When RhNiP (P-62m, no. 189) is calculated with r2SCAN, the average QTAIM atomic volume of Ni is 9.5 Å^3, the average QTAIM atomic volume of Rh is 13.8 Å^3 and the average QTAIM atomic volume of P is 12.1 Å^3. We ran r2SCAN on Mo<sub>3</sub>BaSe<sub>3</sub> (P6<sub>3</sub>/m, no. 176) and found that its DOS at E<sub>F</sub> is 0.35 per eV per atom. When Zn<sub>4</sub>PdCa<sub>5</sub> (P4/mmm, no. 123) is calculated with r2SCAN, the DOS at E<sub>F</sub> is 0.50 per eV per atom. When SnPtGd (P-62m, no. 189) is calculated with r2SCAN, the average QTAIM atomic volume of Gd is 17.3 Å^3, the average QTAIM atomic volume of Pt is 26.4 Å^3 and the average QTAIM atomic volume of Sn is 22.4 Å^3. We ran r²SCAN+rVV10 on AuAg<sub>2</sub>FrS<sub>2</sub> (C2/m, no. 12) and found that its hole mass along the b-axis is 0.40 m_e, its hole effective mass along a direction 3° from [101] is 0.55 m_e and its hole effective mass at 23° from the c axis is 1.3 m_e. We ran r²SCAN+rVV10 on N<sub>3</sub>H<sub>9</sub>WS<sub>4</sub> (Pnma, no. 62) and found that its average QTAIM atomic volume of W is 15.0 Å^3, its average QTAIM atomic volume of N is 13.6 Å^3, its average QTAIM atomic volume of H is 3.0 Å^3 and its average QTAIM atomic volume of S is 32.2 Å^3. We ran r2SCAN on Mg4Rh5Ga (P4/mmm) and found that its volume-normalized absorption cross section of a small nanosphere in water (400–700 nm) is 24 μm²/μm³ and its volume-normalized absorption cross section of a small nanosphere in water (700–1350 nm) is 6.4 μm²/μm³. When CuAuSb3 (P-6c2) is calculated with r2SCAN, the ε″ (interband, 3 eV) is 13 and the ε″ (interband, 5 eV) is 4.9. When BeEuSm<sub>2</sub>O<sub>5</sub> (P2<sub>1</sub>/c, no. 14) is calculated with r2SCAN, the volume per atom is 12.2 Å³ per atom. Experimentally, BeEuSm2O5 (P21/c) has a volume of 12.15 Å³/atom (diffraction). We ran r²SCAN+U on CrCu<sub>4</sub>Li<sub>3</sub>O<sub>8</sub> (C2/m, no. 12) and found that its Cu 3d PDOS per atom integrated over occupied states is 9.2, its Cu 3d-band center vs. E<sub>F</sub> (occupied states) is -4.05 eV, its Cr 3d PDOS per atom integrated over occupied states is 4.0, its Cr 3d-band center vs. E<sub>F</sub> (occupied states) is -3.11 eV, its O 2p PDOS per atom integrated over occupied states is 5.1 and its O 2p-band center vs. E<sub>F</sub> (occupied states) is -3.46 eV. We ran r²SCAN + SOC on Pt<sub>14</sub>RhCr (P4/mmm, no. 123) and found that its m<sub>L</sub>(Cr) with spins along the c direction is 0.110 μB, its m<sub>L</sub>(Rh) with spins along the c direction is -0.003 μB, its Cr orbital moment for magnetization along [110] is 0.140 μB and its Rh orbital moment for magnetization along [110] is -0.005 μB. We ran r2SCAN on Zr2Mo3Cr (R-3m) and found that its Zr 4d PDOS per atom integrated over occupied states is 2.9, its Zr 4d-band center vs. E<sub>F</sub> (occupied states) is -1.67 eV, its Mo 4d PDOS per atom integrated over occupied states is 5.3, its Mo 4d-band center vs. E<sub>F</sub> (occupied states) is -2.19 eV, its Cr 3d PDOS per atom integrated over occupied states is 5.0 and its Cr 3d-band center vs. E<sub>F</sub> (occupied states) is -1.81 eV.